thenardite (sodium sulfate) [Fddd] was studied in DFT (PBEsol), where its a equals 5.879 Å, its unit cell dimension b equals 9.797 Å, its unit-cell edge length c equals 12.34 Å, its mass per unit volume equals 2.655 g cm⁻³, its mean NN distance equals 1.735 Å and its minimum first-shell coordination distance d_min of O equals 1.494 Å. When Na2SO4 (Fddd) is measured, a = 5.868, b = 9.829, c = 12.302 Å (diffraction, on the paper's own axes) and the density is 2.663 g/cm³ (orthorhombic).
tetragonal ordered Ga0.5Al0.5As [P-4m2] (at the lattice parameters of GaAlP2) was studied in HSE06@PBE, where its calculated energy gap equals 1.92 eV.